{"formula": "WHfS4", "sg": "P-6m2", "xc": "MS2", "remark": "doubtful: it includes the strain energy of another functional's geometry", "formation enthalpy [eV/atom]": -1.05}
{"formula": "PbCdSSe", "sg": "Pmm2", "xc": "PET-OMAD-S (machine-learned potential)", "formation enthalpy [eV/atom]": -0.45}
{"formula": "Ge2SbGaTe5", "sg": "P3m1", "xc": "r2SCAN", "remark": "doubtful: it includes the strain energy of another functional's geometry", "formation enthalpy [eV/atom]": -0.09}
{"formula": "TiVO4", "sg": "I-4m2", "xc": "PBEsol", "formation enthalpy [eV/atom]": -2.77}
{"formula": "WC-type TaC", "sg": "P-6m2", "lab value": "TaC (Fm-3m): formation enthalpy -146.4 kJ/mol (single crystal, 298 K)", "xc": "PBE", "formation enthalpy [eV/atom]": -0.24}
{"formula": "LaTaO4", "sg": "P-4m2", "xc": "LAK", "formation enthalpy [eV/atom]": -3.27}
{"formula": "HfV3Se8", "sg": "P1", "xc": "PBE", "formation enthalpy [eV/atom]": -0.66}
{"formula": "potassium hexafluoroplatinate(IV)", "sg": "P-3m1", "lab value": "formation enthalpy -2055 kJ/mol (at 298 K, by solution calorimetry)", "xc": "r2SCAN", "formation enthalpy [eV/atom]": -2.38}
{"formula": "EuScCu12As7", "sg": "P-6", "xc": "PBE+U", "formation enthalpy [eV/atom]": -0.20}
{"formula": "RbCuVF5", "sg": "Imma", "xc": "PBE+U", "formation enthalpy [eV/atom]": -2.70}
{"formula": "AgFeNbO4", "sg": "P4122", "xc": "PBE+U", "formation enthalpy [eV/atom]": -1.97}
{"formula": "MoP", "sg": "P-6m2", "xc": "PBEsol", "formation enthalpy [eV/atom]": -0.76}
{"formula": "SnSSe", "sg": "P3m1", "case": "P3m1 order with 10% unlike pairs", "xc": "rev-vdW-DF2", "formation enthalpy [eV/atom]": -0.42}
{"formula": "La2ZnSnO6", "sg": "R-3", "xc": "LDA", "formation enthalpy [eV/atom]": -2.74}
{"formula": "VCr3F12", "sg": "I4/mmm", "xc": "PBE+U", "formation enthalpy [eV/atom]": -3.07}
{"formula": "Co4SiGe3", "sg": "Cm", "xc": "MACE-MPA-0 (machine-learned potential)", "formation enthalpy [eV/atom]": -0.28}
{"formula": "Al4Se3S", "sg": "P3m1", "xc": "r2SCAN+D4", "formation enthalpy [eV/atom]": -0.87}
{"formula": "Pt2VSi", "sg": "P21/m", "xc": "r2SCAN+rVV10", "remark": "doubtful: it includes the strain energy of another functional's geometry", "formation enthalpy [eV/atom]": -0.46}
{"formula": "Cu6GaBi", "sg": "Pmm2", "xc": "AM05", "remark": "doubtful: it includes the strain energy of another functional's geometry", "formation enthalpy [eV/atom]": 0.09}
{"formula": "PbSi2C2Sn", "sg": "Imm2", "xc": "PBEsol", "formation enthalpy [eV/atom]": 0.23}
{"formula": "HfWTi2Si4", "sg": "Pm", "xc": "PBEsol", "formation enthalpy [eV/atom]": -0.64}
{"formula": "Li3SrScTe4", "sg": "P-43m", "xc": "SevenNet-0+D3(BJ) (machine-learned potential)", "formation enthalpy [eV/atom]": -0.95}
{"formula": "Gd3GaO6", "sg": "Cmc21", "xc": "PBE+U", "formation enthalpy [eV/atom]": -3.50}
{"formula": "CdMg3O4", "sg": "P3m1", "xc": "MACE-MPA-0 (machine-learned potential)", "formation enthalpy [eV/atom]": -2.33}